| crystal | space group | system | experimental value | method | remark | result |
|---|---|---|---|---|---|---|
| Bi2Te3 (bismuth telluride) | - | two-dimensional structure | - | LDA | - | theoretical band gap 1.0 eV |
| ordered KCl0.5I0.25Br0.25 | P2/c | superlattice with 2/2 periodicity | - | LDA | - | mean distance from Br to its 6 nearest neighbours 3.214 Å; mean distance from I to its 6 nearest neighbours 3.325 Å |
| NbHfO4 | P2_1 | - | - | MACE-MPA-0 (machine-learned potential) | - | shear modulus (Hill average) 66.61 GPa; Young's modulus (Hill average) 179.4 GPa; highest zone-centre vibration of the computed cell 659.8 cm⁻¹; Poisson's ratio (Hill average) 0.346; longitudinal speed of sound in a polycrystal 5.919 km/s; transverse speed of sound in a polycrystal 2.869 km/s |
| PtNiFe2B4 | Pm | superlattice with 1/1 periodicity | - | GGA-PBEsol | - | density of states within about 0.4 eV of the Fermi level 0.458 states/eV per atom; spin polarisation near the Fermi level -12.76 %; largest spin moment on one atom 0.432 μB |
| TiSe2 | I-42d | - | TiSe2 (P-3m1): volume = 21.80 Å³/atom (diffraction) | GGA-PBEsol | - | volume 27 Å³ per atom |
| PbZrO3 (lead zirconate) | P4mm | - | - | GGA-PBE | - | theoretical band gap 2.2 eV |
| Hf2NbWO8 | P1 | 1 + 1 superlattice | - | GGA-PBE | - | density 9.389 g/cm³; mean distance to the nearest neighbour 2.074 Å; lattice constant a 5.066 Å; lattice constant b 5.073 Å; lattice constant c 5.358 Å; mean distance from W to its 7 nearest neighbours 2.104 Å |
| ordered SnTe0.25S0.25Se0.5 | P4/mmm | superlattice with 3/3 periodicity | - | GGA-PBE | doubtful: differences from other cells or methods may come from unequal k-meshes, smearings or other settings | density 5.796 g/cm³; mean distance to the nearest neighbour 2.968 Å; lattice constant a 4.319 Å; mean distance from S to its 6 nearest neighbours 3.008 Å; mean distance from Te to its 6 nearest neighbours 3.094 Å |
| SnHfGeSiO8 | Cmmm | superlattice with 2/2 periodicity | - | GGA-PBEsol | - | mean electron mass 0.34 electron masses |
| NiCo2Fe | P4/mmm | - | - | LDA | - | density of states within about 0.4 eV of the Fermi level 0.908 states/eV per atom; spin polarisation near the Fermi level -51.56 %; largest spin moment on one atom 2.708 μB |
| NbYBe2SiGe | P-3m1 | superlattice with 2/2 periodicity | - | PET-OMAD-S (machine-learned potential) | - | volume 15 Å³ per atom |
| GaInAlP3 | Pc | superlattice with 2/2 periodicity | - | GFN1-xTB (tight binding) | - | volume 23 Å³ per atom |
| TaSeS | R3m | 2 + 2 superlattice | - | PBE+D3(BJ) | - | density of states within about 0.4 eV of the Fermi level 0.539 states/eV per atom |
| CrN (chromium nitride) | P6_3/mmc | - | - | vdW-DF | - | density of states within about 0.4 eV of the Fermi level 0.598 states/eV per atom |
| Sb2Se2Te | - | two-dimensional structure, bilayer, one layer rotated by 180°, Se directly above Te | - | r2SCAN+D3(BJ) | - | electron affinity 4.6 eV |
| ordered Si0.375Ge0.375Sn0.25 | Pc | superlattice with 2/2 periodicity | - | GGA-PBEsol | - | volume 24 Å³ per atom |